Computed values

- orthorhombic barium metatitanate, neutral point defect V(Ti), 30-atom supercell: AM05 cell spin magnetic moment 4 μB, largest single-site spin moment (m_max) 0.412 μB
- β-BaZn2As2: PET-MAD-S 1.6 (machine-learned potential) volume 23.1 A^3/atom [observed: BaZn2As2 (Pnma): volume = 23.19 Å³/atom (diffraction)]
- alpha-caesium antimony chloride in P321, neutral point defect V(Sb), 28-atom supercell, elemental reference states: DFT (PBE) formation enthalpy 4.56 eV
- HgGeBr6, two-dimensional crystal: DFT (PBEsol) calculated energy band gap 1.46 eV
- BaSeO3 (barium selenite) in P21/m, (010) surface, 8.5 Å thick film: DFT (PBEsol) surface formation energy 0.51 J m-2
- HfMoN2 in P-6m2, (11-20) surface, 4.4 Å thick film: DFT (PBE) (remark: doubtful: the gap is so narrow that the bands may be crossed or inverted) calculated min. direct gap 0.252 eV
- Mg2Hg2SeTe3 in Pm: PET-OMAD-S (machine-learned potential) Hill-averaged shear modulus G_H 10.75 GPa, E_Hill 29.49 GPa
- tetragonal zirconium(IV) oxide, (101) surface, 8.8 Å thick film: DFT (r2SCAN) ionization energy 7.06 eV